compound & symmetry & case & theory & calculated band gap [eV] & experimental value \\
\hline
CdZnGeO$_4$ & Imma, no. 74 & - & r2SCAN0 & 3.6 & - \\
ordered Hf$_{0.75}$Zr$_{0.25}$O$_2$ & Amm2, no. 38 & +2% strain applied along the [001] axis & HSE06@PBE & 6.4 & - \\
CuZnO$_2$ & P$\bar{4}$m2, no. 115 & biaxially strained by +3% in the (001) plane & PBE & 0.0 & - \\
Ca$_3$Cu$_2$O$_4$Cl$_2$ & I4/mmm, no. 139 & - & LDA & 0.0 & band gap = 1.4 eV (single crystal, 77 K, scanning tunnelling spectroscopy) \\
CaPb$_3$I$_8$ & - & nanosheet, biaxially strained in plane by +1.5% & HSE06@PBE & 3.4 & - \\
Ta$_2$Si (ditantalum silicide) & I4/mcm, no. 140 & biaxially strained by -1% in the (100) plane & LDA & 0.0 & unstrained Ta2Si (I4/mcm): band gap = 0 eV (metallic, no gap) \\
TiSnS$_4$ & P3m1, no. 156 & - & HSE06 & 1.1 & - \\
SiO$_2$ (silicon dioxide) & Pna2$_1$, no. 33 & +1.2% strain applied along the [001] axis & PBEsol & 5.6 & unstrained SiO2 (amorphous, fused silica): band gap = 9.0 eV (298 K) \\